{"formula": "Nb₂CaKO₆", "sg": "Cmmm, No. 65", "xc": "r²SCAN+rVV10", "formation enthalpy [eV/atom]": -2.99}
{"formula": "Al₄CdAs₄S", "sg": "Cm, No. 8", "xc": "r²SCAN+rVV10", "formation enthalpy [eV/atom]": -0.66}
{"formula": "Rb2AuCd", "sg": "R3m", "xc": "r²SCAN+rVV10", "formation enthalpy [eV/atom]": -0.16}
{"formula": "TiPrN₂", "sg": "R3̄m, No. 166", "xc": "r2SCAN meta-GGA", "formation enthalpy [eV/atom]": -1.51}
{"formula": "Ba5Rh14B10", "sg": "Fmmm", "xc": "r2SCAN meta-GGA", "formation enthalpy [eV/atom]": -0.52}
{"formula": "Al₄C₂SeS", "sg": "I4̄, No. 82", "xc": "r²SCANh", "formation enthalpy [eV/atom]": -0.66}
{"formula": "Be₇Cd₁₆PbO₂₄", "sg": "Pm, No. 6", "xc": "r²SCANh", "formation enthalpy [eV/atom]": -1.63}
{"formula": "ThAsTe", "sg": "P4/nmm, No. 129", "xc": "r²SCAN+rVV10", "formation enthalpy [eV/atom]": -1.37}
{"formula": "Ni₃Sc₂Si", "sg": "P6₃/mmc, No. 194", "xc": "r2SCAN meta-GGA", "formation enthalpy [eV/atom]": -0.73}
{"formula": "Ce2Ni5Cu5", "sg": "Pmmm", "xc": "r2SCAN meta-GGA", "formation enthalpy [eV/atom]": -0.20}
{"formula": "Ac2HgIn", "sg": "Pmma", "xc": "r2SCAN meta-GGA", "formation enthalpy [eV/atom]": -0.55}
{"formula": "Zn₃IrBa", "sg": "Imma, No. 74", "xc": "r2SCAN meta-GGA", "formation enthalpy [eV/atom]": -0.41}
{"formula": "SbTeSe₄", "sg": "P2/m, No. 10", "xc": "DFT (PBEsol)", "formation enthalpy [eV/atom]": -0.09}
{"formula": "Ta₁₆ZrBa₇O₄₈", "sg": "P1, No. 1", "xc": "DFT (PBEsol)", "formation enthalpy [eV/atom]": -3.01}
{"formula": "C6H12O8·H2O", "sg": "P-1", "xc": "r²SCAN+rVV10", "formation enthalpy [eV/atom]": -0.74}
{"formula": "beta-zinc(II) oxalate", "xc": "r2SCAN meta-GGA", "formation enthalpy [eV/atom]": -1.33, "expt.": "formation enthalpy = -984.7 kJ/mol, or -1.458 eV/atom (powder)"}
{"formula": "ThBeN", "sg": "Cmcm, No. 63", "xc": "r2SCAN meta-GGA", "formation enthalpy [eV/atom]": -1.17}
{"formula": "silver(I) hexafluoroarsenate (AgAsF₆)", "sg": "R3̄, No. 148", "xc": "r²SCAN+rVV10", "formation enthalpy [eV/atom]": -2.10}
{"formula": "TaYbSr₂O₆", "sg": "P2₁/c, No. 14", "xc": "r2SCAN meta-GGA", "formation enthalpy [eV/atom]": -3.38}
{"formula": "Fe₂Ba₃O₆", "sg": "R3̄c, No. 167", "xc": "r²SCAN+U", "formation enthalpy [eV/atom]": -2.44}
{"formula": "MgIn2Te2S2", "sg": "R-3m", "xc": "HSE06+D3", "formation enthalpy [eV/atom]": -0.78}
{"formula": "WMn₃O₆", "sg": "R3, No. 146", "xc": "r²SCAN+U", "formation enthalpy [eV/atom]": -2.13}
{"formula": "TcV₇Ag₈F₄₈", "sg": "P1̄, No. 2", "xc": "r2SCAN meta-GGA", "formation enthalpy [eV/atom]": -2.50}
{"formula": "ZrLa₂Se₅", "sg": "Pnma, No. 62", "xc": "r²SCAN+rVV10", "formation enthalpy [eV/atom]": -2.10}